DFT results

formula  space group  theory  E_f [eV atom⁻¹]  lab value
thorium rhodium palladium hydride (ThRhPdH)  P-6m2  DFT (r2SCAN)  -0.6  -
magnesium sulfide  P6_3mc  DFT (r2SCAN)  -1.6  MgS (Fm-3m): formation enthalpy -351.6 kJ/mol (298 K)
Hg2AsCl  Pmma  r²SCAN+D4  -0.4  -
dysprosium copper sulfide (DyCuS2)  R-3m  DFT (r2SCAN)  -1.5  -
lanthanum palladium germanide (LaPdGe3)  I4mm  DFT (r2SCAN)  -0.7  -
CaPbSn intermetallic  R3m  DFT (r2SCAN)  -0.5  -
Cd2OBr2  I-4m2  DFT (r2SCAN)  -1.0  -
lithium palladium bromide (Li2PdBr6)  P-31m  r²SCAN+rVV10  -0.9  -
lanthanum rhenium nitride (LaReN2)  P4/mmm  DFT (r2SCAN)  -1.1  -
PtTe2  P-3m1  r²SCAN+rVV10  -0.4  formation enthalpy -81 kJ/mol (powder, 298.15 K, calorimetry)
CaPtRh2O6  Cmcm  DFT (r2SCAN)  -1.3  -
LiZrON  P4/mmm  DFT (r2SCAN)  -2.3  -